Calculated properties

HfVSe4 (space group P-3m1) (-1% biaxial strain in the (0001) plane) was studied in PBE+D3(BJ), where its density of states within about 0.4 eV of the Fermi level equals 0.460 states/eV per atom, its spin polarisation near the Fermi level equals 53.28 %, its largest spin moment on one atom equals 1.186 μB, its energy relative to the unstrained cell equals 1.665 meV/atom and its mean in-plane stress, positive in tension equals -1.267 GPa.
Within DFT (r2SCAN), ordered AlP<sub>0.5</sub>As<sub>0.5</sub> (space group P3m1) (+0.75% isotropic strain within the (0001) plane) is found to have a theoretical band gap of 1.74 eV.
O<sub>6</sub>Pb<sub>2</sub>TiZr (space group P4/mmm) (keeping the Pb<sub>2</sub>HfZrO<sub>6</sub> lattice) was studied in DFT (r2SCAN), where its mean distance to the nearest neighbour equals 2.208 Å and its mean distance from the Ti site to its 6 nearest neighbours equals 2.025 Å.
Measurements on CdNNi3 (Pm-3m) find a volume of 11.40 Å³/atom (diffraction). antiperovskite CdNNi<sub>3</sub> was studied in DFT-PBE, where its volume equals 11.5 Å³/atom.
AsIZn<sub>2</sub> (space group P-6m2) was studied in PET-OMAD-S (machine-learned potential) (remark: without LO-TO splitting), where its top optical phonon equals 193 cm-1.
An isolated sheet of GeSb<sub>2</sub>Te<sub>4</sub> (biaxially strained in plane by +3%) was studied in DFT-PBE (remark: doubtful), where its electron affinity equals 4.69 eV.
B<sub>4</sub>FeMo<sub>4</sub>Ni (space group C2/m) was studied in WC (remark: doubtful: it includes the strain energy of another functional's geometry), where its energy of formation equals -0.52 eV/atom.
Co<sub>5</sub>Cu (space group P-6m2) was studied in DFT-PBE, where its lattice constant a equals 2.497 Å, its lattice constant c equals 12.24 Å, its density equals 8.997 g/cm³, its mean distance to the nearest neighbour equals 2.457 Å, its shortest distance from Co to its first shell of neighbours equals 2.441 Å and its longest distance from Co to its first shell of neighbours equals 2.575 Å.
An isolated sheet of HgI<sub>2</sub> (keeping the CdI<sub>2</sub> lattice) was studied in hybrid DFT (HSE06), where its theoretical smallest direct gap equals 2.400 eV.
Within PBE+U, SrFe2Mn2O8 (space group R-3) is found to have a lattice constant a of 4.928 Å and a lattice constant c of 25.30 Å.
HgSiNAs (space group P3m1) (on the lattice of HgSiNP) was studied in DFT-PBE, where its shear modulus (Hill average) equals 26.67 GPa, its Young's modulus (Hill average) equals 74.15 GPa, its elastic constant C11 equals 158.2 GPa, its elastic constant C12 equals 79.43 GPa, its elastic constant C13 equals 76.03 GPa and its elastic constant C33 equals 252.5 GPa.
As<sub>2</sub>SrZr (space group R-3m) was studied in PET-MAD-S 1.6 (machine-learned potential), where its elastic constant C44 equals 60.30 GPa, its Poisson's ratio (Hill average) equals 0.206, its longitudinal speed of sound in a polycrystal equals 4.985 km/s, its transverse speed of sound in a polycrystal equals 3.034 km/s and its elastic Debye temperature equals 341.2 K.
Within DFT-PBE, Mn<sub>2</sub>PtZn (space group P4mm) (remark: not the ground state) is found to have an energy of formation of -0.10 eV/atom.
Within DFT-PBEsol, Ba<sub>2</sub>O<sub>6</sub>PbSn (space group P4/mmm) is found to have an energy of formation of -2.03 eV/atom.
AlInN<sub>4</sub>Sc<sub>2</sub> (space group P-4m2) (biaxially strained by +1.5% in the (001) plane, cell otherwise fixed) was studied in DFT-PBEsol (remark: without LO-TO splitting), where its top optical phonon equals 641 cm-1.
Ba2ScTaO6 (space group Pmm2) (+1.5% uniaxial strain along [100]) was studied in DFT (r2SCAN) (remark: doubtful), where its hole mass (harmonic mean over directions) equals 1.740 m_e.
S<sub>2</sub>Sn (space group I4/m) (+1.5% uniaxial deformation along [001], cell otherwise fixed) was studied in DFT-PBEsol, where its energy relative to the unstrained cell equals 1.862 meV/atom and its uniaxial stress, positive in tension equals 1.542 GPa.
BeCd<sub>2</sub>MgS<sub>4</sub> (space group P3m1) was studied in PET-OMat-S (machine-learned potential), where its energy of formation equals -0.84 eV/atom.
Within GFN1-xTB (tight binding), GeSi<sub>5</sub> (space group Imm2) (at p = 4 GPa) is found to have a lowest optical phonon at the zone centre (negative if imaginary) of 92.62 cm⁻¹.
ordered AlAs<sub>0.5</sub>Sb<sub>0.5</sub> (space group P3m1) (keeping the Ga<sub>2</sub>AsSb lattice) was studied in DFT-PBEsol, where its lowest optical phonon at the zone centre (negative if imaginary) equals 49.74 cm⁻¹.
C<sub>7</sub>GeSi<sub>6</sub> (space group R3m) was studied in MACE-MPA-0 (machine-learned potential), where its energy of formation equals -0.17 eV/atom.
Within PET-OMat-S (machine-learned potential), Al<sub>4</sub>CuRh (space group P4/mmm) is found to have an elastic constant C44 of 43.22 GPa, a Poisson's ratio (Hill average) of 0.318, a longitudinal speed of sound in a polycrystal of 6.085 km/s, a transverse speed of sound in a polycrystal of 3.143 km/s and an elastic Debye temperature of 409.6 K.
CuRhAl (space group P3m1) was studied in MACE-MPA-0 (machine-learned potential) (remark: without LO-TO splitting), where its top optical phonon equals 318 cm-1.
Within DFT (r2SCAN), In<sub>6</sub>O<sub>12</sub>W (space group R-3) (+2% uniaxial deformation along [11-20], cell otherwise fixed) is found to have a mean distance to the nearest neighbour of 2.037 Å, a shortest distance from In to its first shell of neighbours of 2.088 Å and a longest distance from In to its first shell of neighbours of 2.333 Å.
Within DFT (r2SCAN), CuPt-ordered Ga<sub>0.5</sub>Al<sub>0.5</sub>As (+2% isotropic strain within the (0001) plane) is found to have a theoretical band gap of 0.72 eV.
Experimentally, BaO6SrTi2 (alloy, Pm-3m) has a smallest direct gap of 3.96 eV (film, optical transmittance). BaO<sub>6</sub>SrTi<sub>2</sub> (space group R3m) was studied in HSE03, where its theoretical smallest direct gap equals 3.300 eV.
N<sub>5</sub>TaTi<sub>4</sub> (space group Immm) was studied in vdW-DF2, where its volume equals 10.5 Å³/atom.
Al<sub>6</sub>N<sub>5</sub>P (space group Cm) was studied in DFT-PBE, where its theoretical smallest direct gap equals 0.669 eV.
Cd<sub>2</sub>CsF<sub>6</sub>Rb (space group Fm-3m) (ε_[111] = -2%, uniaxial) was studied in PW91, where its energy relative to the unstrained cell equals 1.346 meV/atom and its uniaxial stress, positive in tension equals -1.150 GPa.
Within PW91, ordered Sn<sub>0.625</sub>Ge<sub>0.375</sub> (space group P-43m) is found to have a theoretical band gap of 0.00 eV.
Experiment gives Al2B2BaO7 (R32) a = 5.001, c = 24.378 Å. Within DFT-PBEsol, Al<sub>2</sub>B<sub>2</sub>BaO<sub>7</sub> (space group R32) is found to have a lattice constant a of 5.017 Å, a lattice constant c of 24.50 Å, a density of 3.030 g/cm³, a mean distance to the nearest neighbour of 1.565 Å, a shortest distance from O to its first shell of neighbours of 1.376 Å and a longest distance from O to its first shell of neighbours of 1.685 Å.
Within DFT-PBEsol, In2PSb (space group P-4m2) is found to have a shear modulus (Hill average) of 24.55 GPa, a Young's modulus (Hill average) of 63.71 GPa, an elastic constant C11 of 90.90 GPa, an elastic constant C12 of 25.12 GPa, an elastic constant C13 of 41.07 GPa and an elastic constant C33 of 75.58 GPa.